DFT results

## tetragonal Zr4TiRu5 [P4/mmm]
r2SCAN meta-GGA results
shear modulus: 90.4 GPa
Young's modulus: 235 GPa
Poisson ratio: 0.30
density: 9.11 g/cm³
hydrostatic bulk modulus: 198 GPa
universal anisotropy index: 0.47

## cubic Ba2NF [Fd-3m]
r²SCAN shifted to the HSE06 gap results
refractive index at long wavelengths: 2.18
electronic permittivity: 4.76
refractive index at 589 nm: 2.45
onset of direct absorption at 1 per μm: 2.17 eV
calculated onset above band gap: 0.42 eV
onset of direct absorption at 10 per μm: 3.01 eV

## monoclinic Pt5Al [C2/m]
r2SCAN meta-GGA results
mean interband ε2 from 800 to 2500 nm: 53

## tetragonal Pd2Hg5 [P4/mbm]
r2SCAN meta-GGA results
nearest neighbours (Pd–Hg): 2.90 Å

## orthorhombic AsPO5 [P212121]
r2SCAN meta-GGA results
electrons per atom (filled shells, O 2p): 4.9
band centre from the valence band top (filled shells, O 2p): -3.17 eV

## C15H7NO3S [P-1]
r²SCAN+rVV10 results
field gradient Vzz (N): -2.47 ×10²¹ V/m²
field gradient's asymmetry (N): 0.08
quadrupole coupling size (N): 1.22 MHz
highest NQR line (N): 0.938 MHz
field gradient Vzz (S): 17.5 ×10²¹ V/m²
field gradient's asymmetry (S): 0.86

## orthorhombic CuInZrSeS2 [Cmcm]
r2SCAN meta-GGA results
hole mass (along c): 0.60 m_e
hole mass (along a): 0.61 m_e
hole mass (along b): 3.8 m_e

## orthorhombic Li3Sr2Br7 [Cmc21]
r²SCAN+rVV10 results
mean Bader charge (Li): 0.91 e
mean Bader charge (Sr): 1.60 e
mean Bader charge (Br): -0.85 e

## cubic Ca6Bi2NS [Fm-3m]
r²SCAN+rVV10 results
energy of formation: -1.32 eV/atom

## monoclinic LiSrHoSe3 [C2/m]
r²SCAN+rVV10 results
volume: 25.0 Å³/atom

## monoclinic Sr3AlN3 [P21/c]
r2SCAN meta-GGA results
gap slope with pressure: 69.9 meV/GPa
calculated gap slope with log volume: -5.98 eV
calculated least direct gap slope with log volume: -6.43 eV
hydrostatic bulk modulus: 85.4 GPa

## orthorhombic TiSnO4 [Cmmm]
r2SCAN meta-GGA results
electrons per atom (filled shells, O 2p): 5.0
band centre from the valence band top (filled shells, O 2p): -2.65 eV

## orthorhombic NaMgAsO4 [Pnma]
HSE06 hybrid DFT results
calculated band gap: 5.63 eV

## cubic PdCu4Ag [F-43m]
r2SCAN meta-GGA results
nearest neighbours (Cu–Cu): 2.40 Å
nearest neighbours (Cu–Ag): 2.82 Å
nearest neighbours (Pd–Cu): 2.82 Å

## CsHg2 [Imma]
r2SCAN meta-GGA results
elastic constant (C11): 19.4 GPa
elastic constant (C12): 9.6 GPa
elastic constant (C13): 13.0 GPa
elastic constant (C22): 17.8 GPa
elastic constant (C23): 7.7 GPa
elastic constant (C33): 13.5 GPa

## orthorhombic LuNiSi3 [Cmmm]
r2SCAN meta-GGA results
field gradient Vzz (Lu): 4.97 ×10²¹ V/m²
field gradient's asymmetry (Lu): 0.35
quadrupole coupling size (Lu): 420 MHz
highest NQR line (Lu): 88.8 MHz
field gradient Vzz (Ni): -2.01 ×10²¹ V/m²
field gradient's asymmetry (Ni): 0.08

## CrB2 [P63/mmc]
r2SCAN meta-GGA results
log moment slope with log volume: 10.9
hydrostatic bulk modulus: 284 GPa
measured: CrB2 (P6/mmm): bulk modulus = 240.2 GPa (single crystal, 300 K, rectangular parallelepiped resonance)

## BaSrAg2H6 [C2/c]
r²SCAN shifted to the HSE06 gap results
refractive index at 589 nm (at 5° from c): 2.34
refractive index at 589 nm (along b): 2.42
refractive index at 589 nm (nearly perpendicular to the bc plane): 2.94

## orthorhombic Mg5Pd [Cmmm]
r2SCAN meta-GGA results
permittivity at 633 nm (ε1): -23
permittivity at 633 nm (ε2): 29

## Rb3Mg2CdCl9 [P-3m1]
r2SCAN meta-GGA results
r2SCAN gap without the coupling: 4.09 eV

## orthorhombic ZrNi5Pt6 [Cmmm]
r2SCAN meta-GGA results
sizes of spin moments (with spin-orbit coupling, Pt): 0.21 μB
net spin moment (with spin-orbit coupling): 4.92 μB per formula unit

## monoclinic Tl2PaSn2S6 [C2/m]
r²SCAN+rVV10 results
resistivity times mean free path along worst axis: 168 ×10⁻¹⁶ Ω m²

## orthorhombic Mn3PdAl4 [Pmmm]
r2SCAN meta-GGA results
largest spin moment within a sphere: 3.15 μB

## SrMg9Cu3 [C2/m]
r2SCAN meta-GGA results
mean Bader charge (Sr): 1.21 e
mean Bader charge (Mg): 1.00 e
mean Bader charge (Cu): -3.41 e